TiTaWAg (P4mm)
functional: AM05
DOS within ~0.2 eV of E_F: 0.960 states/eV per atom
average v_F: 3.355 10⁵ m/s

Ba2Ag2In (Immm)
functional: OFR2
DOS within ~0.2 eV of E_F: 0.661 states/eV per atom

Nb6NiAu (Pm-3)
functional: rSCAN
DOS within ~0.2 eV of E_F: 1.273 states/eV per atom

Ag (Fm-3m), +1.5% biaxial strain in the (111) plane
functional: optB88-vdW
DOS within ~0.2 eV of E_F: 0.270 states/eV per atom
average v_F: 14.32 10⁵ m/s
orientationally averaged unscreened plasma frequency: 9.086 eV
basal-plane Drude plasma energy ħω_p: 9.053 eV
Drude plasma energy ħω_p along the c axis: 9.154 eV
bulk resistivity × MFP, directional mean: 8.747 10⁻¹⁶ Ω m²
observed: unstrained Ag (Fm-3m): plasma energy 9 eV (approximate, Drude plasma energy), plasma energy 8.81 eV, plasma energy 9.2 eV (optical constants)

LaNiAl2 (Cmcm)
functional: DFT (LDA)
DOS within ~0.2 eV of E_F: 0.619 states/eV per atom

LaNi2Ga (R-3m), on the lattice of LaNi2Si
functional: vdW-DF2
remark: doubtful: the average over energy may be far from the value at the Fermi level itself, and can even change the other way
DOS within ~0.2 eV of E_F: 0.705 states/eV per atom

MoRh (P4/mmm)
functional: DFT (LDA)
DOS within ~0.2 eV of E_F: 0.499 states/eV per atom
average v_F: 7.513 10⁵ m/s
relative energy vs. the Pmma polymorph: 18.02 meV per atom

Ge3STe5 (P3m1), on the lattice of Zr3STe5
functional: r2SCAN+rVV10
DOS within ~0.2 eV of E_F: 0.562 states/eV per atom

Ce2O2Se (P-3m1)
functional: DFT-PBEsol
DOS within ~0.2 eV of E_F: 2.217 states/eV per atom
spin polarisation near the Fermi level: 88.73 %
highest spin magnetic moment among all atomic sites: 0.858 μB

WInO4 (Cmmm), +2% biaxial strain in the (001) plane
functional: DFT-HSE06
remark: doubtful: the k-mesh, or the interpolation on it, may be too coarse
DOS within ~0.2 eV of E_F: 0.081 states/eV per atom

MoRuSi (I4mm)
functional: HISS
DOS within ~0.2 eV of E_F: 0.370 states/eV per atom
average v_F: 4.898 10⁵ m/s

MgIr2Ga (P4/mmm), +0.75% biaxial strain in the (100) plane
functional: r2SCAN+rVV10
DOS within ~0.2 eV of E_F: 0.252 states/eV per atom
average v_F: 9.521 10⁵ m/s
strain energy E_s: 1.869 meV per atom
average in-plane normal stress (+ tensile, − compressive): 2.901 GPa

CaLaAgGa (F-43m), on the lattice of CaLaCuGa
functional: HSEsol
DOS within ~0.2 eV of E_F: 0.520 states/eV per atom
average v_F: 5.180 10⁵ m/s

NiB4 (R-3m), +2% biaxial strain in the (0001) plane
functional: DFT (LDA)
DOS within ~0.2 eV of E_F: 0.180 states/eV per atom
strain energy E_s: 7.361 meV per atom
average in-plane normal stress (+ tensile, − compressive): 8.308 GPa

delafossite PdCoO2 (R-3m), -1.2% biaxial strain in the (0001) plane
functional: DFT (LDA)
DOS within ~0.2 eV of E_F: 0.151 states/eV per atom
average v_F: 5.562 10⁵ m/s
strain energy E_s: 4.032 meV per atom
average in-plane normal stress (+ tensile, − compressive): -5.286 GPa

AgSn2 (C2/m)
functional: LDA (VWN)
DOS within ~0.2 eV of E_F: 0.402 states/eV per atom

CaLa2Te3 (P-3m1), +5.4% shear strain between [0001] and [1-100]
functional: DFT-HSE06
DOS within ~0.2 eV of E_F: 0.316 states/eV per atom
strain energy E_s: 12.99 meV per atom
shear stress τ: 2.357 GPa

Ru2Pt (C2/c)
functional: r2SCAN+rVV10
DOS within ~0.2 eV of E_F: 0.995 states/eV per atom

CrC2 (P6/mmm), on the lattice of CrB2
functional: HISS
DOS within ~0.2 eV of E_F: 0.277 states/eV per atom
spin polarisation near the Fermi level: -7.23 %
highest spin magnetic moment among all atomic sites: 3.499 μB

ScAuAg (I4mm), +1% uniaxial strain along [110]
functional: WC
DOS within ~0.2 eV of E_F: 0.383 states/eV per atom
average v_F: 5.369 10⁵ m/s

NbN (Pm-3m)
functional: DFT-HSE06
DOS within ~0.2 eV of E_F: 0.692 states/eV per atom

PtB (Pnma)
functional: HISS
DOS within ~0.2 eV of E_F: 0.124 states/eV per atom

TiIrRhCu (F-43m)
functional: vdW-DF2
DOS within ~0.2 eV of E_F: 0.947 states/eV per atom
average v_F: 2.989 10⁵ m/s

NbAu4 (I4/m), -2.4% uniaxial strain along [001]
functional: TM
DOS within ~0.2 eV of E_F: 1.004 states/eV per atom
strain energy E_s: 2.022 meV per atom
stress along the uniaxial loading direction (positive for tension): -1.149 GPa

TiCo3B (Pm-3m)
functional: DFT (LDA)
remark: doubtful: the average over energy may be far from the value at the Fermi level itself, and can even change the other way
DOS within ~0.2 eV of E_F: 0.285 states/eV per atom

Sr2AlGeP (P21/m), on the lattice of Ca2AlGeP
functional: PBEsol+D3(BJ)
DOS within ~0.2 eV of E_F: 0.047 states/eV per atom

ZnCu4S4Te (I-4)
functional: DFT-PBEsol
DOS within ~0.2 eV of E_F: 0.650 states/eV per atom
G_H: 14.11 GPa
aggregate Young's modulus Y (VRH): 40.13 GPa
elastic modulus C11: 97.32 GPa
elastic modulus C12: 75.25 GPa
elastic modulus C13: 82.71 GPa

YNi2GeAs (I4mm)
functional: DFT-HSE06
DOS within ~0.2 eV of E_F: 0.325 states/eV per atom

TiNb2RuN2 (Imm2), on the lattice of TiMo2RuN2
functional: MS-PBEl
DOS within ~0.2 eV of E_F: 0.436 states/eV per atom

NaNiO2 (P21/c), +3% shear strain between [100] and [010]
functional: DFT-PBEsol
DOS within ~0.2 eV of E_F: 0.199 states/eV per atom
spin polarisation near the Fermi level: 94.75 %
highest spin magnetic moment among all atomic sites: 0.722 μB
strain energy E_s: 1.505 meV per atom
shear stress τ: 1.644 GPa
observed: unstrained NaNiO2 (monoclinic Jahn-Teller distorted layered structure, C2/m): ordered moment 1 μB (powder, for Ni, neutron diffraction)

Y6InBiO2 (Fm-3m), +1% uniaxial strain along [110]
functional: DFT-PBEsol
DOS within ~0.2 eV of E_F: 0.892 states/eV per atom
strain energy E_s: 0.590 meV per atom
stress along the uniaxial loading direction (positive for tension): 0.857 GPa

LaCoCu2 (R3m)
functional: WC
DOS within ~0.2 eV of E_F: 0.907 states/eV per atom
average v_F: 2.745 10⁵ m/s